formula	space group	case	experiment	method	remark	result
monoclinic Sn5SiP6	Cm, no. 8	-	-	rVV10	doubtful: it relaxed to a cell whose proportions differ from the given one's by over 8%	E_form 0.0 eV/atom
Al2B3N5	Imm2	-1% biaxial strain in the (001) plane	-	DFT (PBEsol)	-	lowest zone-centre optic mode frequency (negative when imaginary) 240.4 1/cm; lattice thermal conductivity (κxx + κyy + κzz)/3 at 300 K 117.6 W m⁻¹ K⁻¹; Tr(κL)/3 at 300 K with zero isotopic mass variance 122.2 W m⁻¹ K⁻¹
tetragonal Li2GaBS4	I-4, no. 82	cell parameters taken from Li2ScBS4	-	DFT (PBEsol)	without LO-TO splitting	highest-frequency Γ mode without LO–TO splitting 583 1/cm
MgHg3S2Se2	R3m	-	-	SG4	-	G_Hill 14.50 GPa; Young's modulus (Voigt–Reuss–Hill average) 39.88 GPa; c11 78.24 GPa; c12 43.66 GPa; c13 38.52 GPa; c33 82.09 GPa
trigonal ordered Cd0.75Hg0.25S0.5Te0.5	P3m1, no. 156	ε_[0001] = -1%, uniaxial	-	Stillinger-Weber (force field)	without LO-TO splitting	highest-frequency Γ mode without LO–TO splitting 349 1/cm
orthorhombic NbNiB4	Cmmm, no. 65	-	-	PET-OMat-S (machine-learned potential)	-	E_form -0.3 eV/atom
hexagonal KInO2	P63/mmc, no. 194	(11-20) biaxial strain, ε = +2%	-	DFT (r2SCAN)	-	E_strain 6.727 meV/atom; avg. in-plane stress (+ = tension) 3.622 GPa
trigonal LaYO3 (lanthanum yttriate)	P3m1, no. 156	-	-	hybrid DFT (HSE06)	-	calculated lowest direct bandgap 5.912 eV
rhombohedral Cu4Ni2Sn3Sb3	R32, no. 155	(11-20) biaxial strain, ε = +2%	-	DFT (PBEsol)	-	V/N 18 Å³ per atom
tetragonal Mg6In2O	P4/mmm, no. 123	-	-	DFT (PBEsol)	-	lowest zone-centre optic mode frequency (negative when imaginary) 84.38 1/cm; phonon contribution to the basal-plane electrical resistivity at 300 K 15.67 micro-ohm cm; phonon contribution to the c-axis resistivity at 300 K 15.69 micro-ohm cm; e-ph coupling constant 0.490; average distance an electron travels between collisions at 300 K 9.224 nm
CsSbS2	R-3m	-	-	DFT (r2SCAN)	-	calculated lowest direct bandgap 1.518 eV
GaAl2BAs4	P3m1	-	-	r²SCAN-L	-	calculated lowest direct bandgap 0.233 eV
rock salt yttrium mononitride	-	strained +2.4% in shear between [001] and [110]	-	DFT (r2SCAN)	-	lowest zone-centre optic mode frequency (negative when imaginary) 193.8 1/cm
orthorhombic Ca2ZnNi2	Immm, no. 71	+1.6% biaxial (100) strain at constant perpendicular cell length	-	HSEsol	-	lowest zone-centre optic mode frequency (negative when imaginary) 85.47 1/cm
CsKAuAs	Ama2	-	-	DFT (PBEsol)	-	calculated lowest direct bandgap 1.138 eV
rhombohedral Cd2Zn5Te7	R3m, no. 160	-	-	PET-MAD-S 1.6 (machine-learned potential)	-	c44 16.68 GPa; Poisson's ratio (Hill) 0.301; polycrystalline longitudinal elastic wave velocity vl 3.534 km s⁻¹; aggregate shear-wave velocity VS 1.887 km s⁻¹; Debye temperature (elastic) 201.2 K
hexagonal WNi2	P6/mmm, no. 191	-	-	DFT (PBEsol)	without LO-TO splitting	highest-frequency Γ mode without LO–TO splitting 329 1/cm
cubic ordered Mg0.75Zn0.25Se	P-43m, no. 215	-	-	MACE-MPA-0 (machine-learned potential)	-	lowest zone-centre optic mode frequency (negative when imaginary) 71.78 1/cm
monoclinic ordered Sn0.75Ge0.25Se	Cm, no. 8	-	-	DFT (PBEsol)	-	V/N 30 Å³ per atom
tetragonal ZnSnAs2 (zinc tin diarsenide)	P-4m2, no. 115	-	ZnSnAs2 (I-42d): thermal conductivity 5.6 W/(m K) (polycrystal, 300 K, flash thermal diffusivity), thermal conductivity 7.4 W/(m K) (298 K); ZnSnAs2 (chalcopyrite, I-42d): thermal conductivity 15 W/(m K) (300 K)	PET-OMat-S (machine-learned potential)	-	lattice thermal conductivity (κxx + κyy + κzz)/3 at 300 K 15.76 W m⁻¹ K⁻¹; lattice thermal conductivity perpendicular to the c axis at 300 K 16.78 W m⁻¹ K⁻¹; c-axis lattice thermal conductivity at 300 K 13.72 W m⁻¹ K⁻¹; Tr(κL)/3 at 300 K with zero isotopic mass variance 16.21 W m⁻¹ K⁻¹
B2 YAl	-	-	a = 3.754 Å (CsCl type, 298 K); YAl (Cmcm): density 3.921 g/cm³ (X-ray density)	DFT (r2SCAN)	-	unit-cell parameter a 3.601 Å; ρ 4.120 g/cm^3; avg. NN distance rNN 3.119 Å; mean nearest-neighbour (NN) distance of yttrium for a coordination number of 8 3.119 Å
K2BaSnI6	R3	-1.6% uniaxial strain along [11-20]	-	DFT (r2SCAN)	without LO-TO splitting	highest-frequency Γ mode without LO–TO splitting 110 1/cm
orthorhombic BaYCuSe3	Cmcm, no. 63	(001) biaxial strain, ε = -2%	-	DFT (r2SCAN)	-	longest Se–X distance (X = first-shell neighbor) 2.840 Å; ε⊥ (normal to the (001) plane) 1.014 %
orthorhombic AgCu5	Cmmm, no. 65	-	-	DFT (PBEsol)	-	density of states N(E) averaged over approximately EF ± 0.2 eV 0.301 states/eV per atom; G_Hill 49.90 GPa; Young's modulus (Voigt–Reuss–Hill average) 135.4 GPa; Poisson's ratio (Hill) 0.356; polycrystalline longitudinal elastic wave velocity vl 4.820 km s⁻¹; aggregate shear-wave velocity VS 2.278 km s⁻¹